{"formula": "copper antimony disulfide (CuSbS2)", "sg": "No. 62", "case": "-0.5% [001] uniaxial strain", "experiment": "unstrained CuSbS2 (Pnma): smallest direct gap 1.45 eV (powder, diffuse reflectance)", "xc": "RPBE", "computed smallest valence-to-conduction band gap at the same k-point [eV]": 0.900}
{"formula": "InAl4Sb5", "sg": "No. 160", "xc": "revTPSS", "computed smallest valence-to-conduction band gap at the same k-point [eV]": 1.016}
{"formula": "SnSi4C5", "sg": "No. 160", "case": "ε_biax = -1.2% in the (10-10) plane", "xc": "LDA", "computed smallest valence-to-conduction band gap at the same k-point [eV]": 2.576}
{"formula": "InGa3PAs3", "sg": "No. 25", "case": "+1.5% [010] uniaxial strain", "xc": "HSE03", "computed smallest valence-to-conduction band gap at the same k-point [eV]": 0.753}
{"formula": "Cs2AgScCl6", "sg": "No. 225", "xc": "PBE0", "computed smallest valence-to-conduction band gap at the same k-point [eV]": 5.666}
{"formula": "tetragonal barium titanate", "experiment": "smallest direct gap 3.13 eV (tetragonal, single crystal, 298 K, from k^2 extrapolation, optical absorption edge)", "xc": "GW (G₀W₀@LDA)", "computed smallest valence-to-conduction band gap at the same k-point [eV]": 3.807}
{"formula": "B1 rubidium hydride", "case": "+1.5% equibiaxial strain in (001), other strain components zero", "experiment": "unstrained RbH (Fm-3m): band gap 4.91 eV (powder, optical transmission)", "xc": "HSE06@PBE", "computed smallest valence-to-conduction band gap at the same k-point [eV]": 3.831}
{"formula": "Sb2O3", "sg": "Fd-3m", "case": "+0.5% biaxial strain in the (001) plane", "experiment": "Sb2O3 (Pccn): optical gap 3.32 eV (taking the transition as direct, at an unstated temperature, by diffuse reflectance, on a powder)", "xc": "HSE06@PBE", "computed smallest valence-to-conduction band gap at the same k-point [eV]": 4.217}
{"formula": "C", "sg": "Fd-3m", "experiment": "smallest direct gap 7.3 eV (ultraviolet reflectance with Kramers-Kronig analysis)", "xc": "GW (G₀W₀@PBE)", "computed smallest valence-to-conduction band gap at the same k-point [eV]": 7.437}
{"formula": "CdZnS2", "sg": "P-6m2", "xc": "HSE06@PBE", "computed smallest valence-to-conduction band gap at the same k-point [eV]": 2.054}
{"formula": "Ga2B3P5", "sg": "Imm2", "xc": "TPSS", "computed smallest valence-to-conduction band gap at the same k-point [eV]": 0.755}
{"formula": "wolframite-type MgWO4", "sg": "P2/c", "case": "+1.6% biaxial strain in the (100) plane, other dimensions held", "experiment": "MgWO4 (P2/c): optical gap 4.17 eV (at an unstated temperature, by ultraviolet–visible spectroscopy, on a sample made by solid-state reaction)", "xc": "AM05", "computed smallest valence-to-conduction band gap at the same k-point [eV]": 3.262}
{"formula": "HfPtS2Se2", "sg": "P3m1", "xc": "HSE06@PBE", "computed smallest valence-to-conduction band gap at the same k-point [eV]": 1.967}
{"formula": "vacancy-ordered double perovskite potassium hexabromoplatinate(IV)", "sg": "No. 225", "case": "+3% equibiaxial strain in (001), other strain components zero", "xc": "HSE06@PBE", "computed smallest valence-to-conduction band gap at the same k-point [eV]": 2.002}
{"formula": "CuAu-ordered Ga2PAs", "sg": "No. 115", "experiment": "GaP0.5As0.5 (alloy, F-43m): smallest direct gap 2.04 eV (polycrystal, 1e+17 carriers per cm³, 300 K, electroreflectance)", "xc": "r2SCAN", "computed smallest valence-to-conduction band gap at the same k-point [eV]": 1.536}
{"formula": "tungsten trisulfide (WS3)", "sg": "No. 130", "case": "at a pressure of 3 GPa", "xc": "GFN1-xTB (tight binding)", "remark": "doubtful: the gap is so narrow that the bands may be crossed or inverted", "computed smallest valence-to-conduction band gap at the same k-point [eV]": 0.451}
{"formula": "GaAlSb2", "sg": "No. 8", "xc": "PBE", "computed smallest valence-to-conduction band gap at the same k-point [eV]": 0.503}
{"formula": "germanium telluride (GeTe)", "case": "freestanding sheet", "xc": "HSE06@PBE", "computed smallest valence-to-conduction band gap at the same k-point [eV]": 1.024}
{"formula": "Sb2SeTe2", "case": "freestanding sheet", "xc": "HSE06", "computed smallest valence-to-conduction band gap at the same k-point [eV]": 1.250}
{"formula": "rubidium fluoride (RbF)", "sg": "No. 194", "experiment": "RbF (Fm-3m): band gap 10.3 eV", "xc": "PBEsol+SOC", "computed smallest valence-to-conduction band gap at the same k-point [eV]": 4.904}
{"formula": "HfTiO4", "sg": "Pnc2", "case": "+1.2% biaxial strain in the (001) plane", "xc": "LAK", "computed smallest valence-to-conduction band gap at the same k-point [eV]": 3.580}
{"formula": "SnTi2O6", "sg": "No. 5", "xc": "TPSS", "computed smallest valence-to-conduction band gap at the same k-point [eV]": 3.833}
{"formula": "MgZn3SSe3", "sg": "No. 6", "case": "ε_biax = +2% in the (001) plane", "xc": "PBE0@PBE", "computed smallest valence-to-conduction band gap at the same k-point [eV]": 3.273}
{"formula": "ZrGeSi2N4O2", "sg": "No. 1", "xc": "HSE06", "computed smallest valence-to-conduction band gap at the same k-point [eV]": 4.797}